Formula, Symmetry, System, Method, Average volume per atom [A^3/atom], observed
Co1 Na2 O3, Cmcm, -, r²SCAN, 11.9, -
Li1 Se2 Sm1, Fd3̄m, -, GGA-PBE, 24.5, -
Fe6BeB2, I4/mcm, -, r²SCAN, 9.5, -
Cu1 F12 Rb2 Ti2, P2₁, -, r2SCAN+U, 14.8, -
C2 N4 Na1 Y1, C2/m, -, r²SCAN, 14.2, -
Cl4 Sr1 Tl2, P4/mmm, -, r2SCAN+rVV10, 27.6, -
Al1 Br1 Se1, P2₁/c, -, r2SCAN+D4, 28.1, -
O3 V7, C2/m, without spin polarization, r²SCAN, 10.6, -
Pb2 Sb1 Te4 Tl1, R3m, -, rev-vdW-DF2, 34.5, -
Rb2PtAs2, Cmcm, -, r²SCAN, 30.9, -
Co1 Cu1 La4 O8, C2/m, -, r2SCAN+U, 13.8, -
Ac1 La1 Te2, R3̄m, -, r2SCAN+rVV10, 35.5, -
Ni1 O13 Te6, R3̄, -, r2SCAN+U, 14.2, "volume = 14.03 Å³/atom (298 K, diffraction)"
Li3U3P4, I-43d, -, GGA-PBE, 17.1, -
Bi1 O6 Rb1 Ti2, Imm2, -, r2SCAN+rVV10, 12.8, -
CaNi2AlO6, C2, -, r2SCAN+rVV10, 11.2, -
Ba1 Li2 Si1, Pmmn, -, r²SCAN, 24.8, volume = 25.00 Å³/atom (diffraction)
Ag1 F6 K1 Pd1, I4̄, -, r²SCAN, 14.8, -
H2 Mg2 O1, P3̄m1, -, r2SCAN+rVV10, 9.9, -
ordered NpBr₀.₅Cl₃.₅, P1, -, r2SCAN+rVV10, 25.5, -
Cu1 O2 Tl1, Cmcm, -, r2SCAN+rVV10, 16.1, -
MgZrNb2N4, Pmma, -, r²SCAN, 10.8, -
Co1 In4 Mg1 Sr1, P4/mmm, -, r²SCAN, 24.1, -
KSnP, P63mc, -, HSEsol, 28.7, -